Simulation summary

LiLu4ScS8 (F-43m) was studied in optB88-vdW, where its mean electron effective mass equals 0.58 electron masses.
Within r²SCAN+rVV10, WO2Cl2 (Pmc2_1) ([100] axis strained uniaxially by -3%) is found to have a calculated band gap of 2.1 eV. As measured, unstrained WO2Cl2 (Cc) has a band gap of 2.8 eV (UV-vis diffuse reflectance).
fluorite-type NiSi2 (+5.4% shear, axes [001] and [110]) was studied in DFT-PBEsol, where its lowest optical phonon at the zone centre (negative if imaginary) equals 287.5 cm⁻¹.
GeSc3SbS7 (P3m1) was studied in vdW-DF-cx, where its calculated band gap equals 1.2 eV.
O2-LiCoO2 (biaxially strained by -2.25% in the (0001) plane, cell otherwise fixed) was studied in MACE-MPA-0 (machine-learned potential), where its energy relative to the unstrained cell equals 12.47 meV/atom and its mean in-plane stress, positive in tension equals -10.94 GPa.
CaZn2 (Imma) was studied in DFT-PBEsol, where its longest distance from Ca to its first shell of neighbours equals 3.701 Å.
Within DFT-PBEsol, Ir5B4 (P63/mmc) (+2% biaxial strain in the (0001) plane) is found to have a volume of 11 Å³ per atom.
Within MACE-MPA-0 (machine-learned potential), Pb2SnTiO6 (P4mm) (+1% biaxial strain in the (001) plane) is found to have an energy relative to the unstrained cell of 1.451 meV/atom and a mean in-plane stress, positive in tension of 1.734 GPa.
Within DFT (LDA), NiHI (P6_3/mmc) (remark: doubtful) is found to have a density of states within about 0.2 eV of the Fermi level of 0.504 states/eV per atom.
AlLa (Pm-3m) was studied in DFT-PBEsol, where its elastic constant C44 equals 53.78 GPa, its Poisson's ratio (Hill average) equals 0.252, its longitudinal speed of sound in a polycrystal equals 4.337 km/s, its transverse speed of sound in a polycrystal equals 2.499 km/s and its elastic Debye temperature equals 277.4 K.
SnCdO2 (P4mm) was studied in DFT-PBEsol, where its hole mass (harmonic mean over directions) equals 0.685 m_e.
La4Rh3 (I-43d) was studied in LAK, where its density of states within about 0.4 eV of the Fermi level equals 0.541 states/eV per atom.
InP3O9 (Cc) (-1.5% (001) biaxial strain) was studied in HSE06@PBE, where its calculated band gap equals 6.7 eV. When unstrained InP3O9 (phase not stated) is measured, the band gap is 5.6 eV.
Within DFT-PBEsol, LiAlTi2O6 (Pmm2) (lattice parameters set to LiAlZr2O6 values) (remark: doubtful: the cells may differ in a second way, such as a distortion that only some of them made, so their differences needn't come from the stated change) is found to have a mean electron effective mass of 2.26 electron masses.
Co3Al2GeO8 (Imm2) ([100] axis strained uniaxially by -1.5%) was studied in hybrid DFT (HSE06), where its net magnetic moment equals 0.2 μB per atom.
Within DFT (r2SCAN), HfNb7C2N6 (Pmm2) (-1.2% (100) biaxial strain) is found to have a density of states within about 0.4 eV of the Fermi level of 0.403 states/eV per atom, an energy relative to the unstrained cell of 7.793 meV/atom and a mean in-plane stress, positive in tension of -9.443 GPa.